Calculated properties

r2SCAN meta-GGA run on ScBeB4 (space group Cmmm) finished: mean atomic volume = 8 Å³ per atom
G₀W₀@r2SCAN run on Li2ZnGeSe4 (space group Pc) finished: calculated difference between the direct and fundamental G0W0 band gaps without excitonic effects = 0.09 eV
HSE06 hybrid DFT run on In3Se3Br (space group P3m1) finished: calculated Eg^dir = 1.45 eV
r2SCAN meta-GGA run on PbSr2O3 (space group Cm) finished: mean atomic volume = 17 Å³ per atom
r2SCAN meta-GGA run on Al7K2 (space group P-3m1) finished: enthalpy of formation = 0.1 eV atom⁻¹
DFT (PBEsol) run on MoTaSe2S2 (space group P-6m2) finished: intrinsic (phonon-limited) resistivity along the easy transport direction at room temperature = 136.06 μΩ·cm, ratio of the largest to the smallest principal resistivity = 3.25, ρ(300 K) for 8 nm × 8 nm wire = 159.5 μΩ·cm
r2SCAN meta-GGA run on CaSiN2 (space group Cc) finished: calculated Eg^dir = 4.28 eV [expt.: CaSiN2 (Pbca): optical gap = 4.5 eV (at an unstated temperature, by diffuse reflectance)]
r2SCAN, of the electrons alone, at long wavelengths run on rutile MgF2 finished: index of refraction (n) = 1.397, Δn = 0.012 [expt.: refractive index = 1.39 (at 633 nm), size of the birefringence = 0.012 (single crystal, at 589.3 nm)]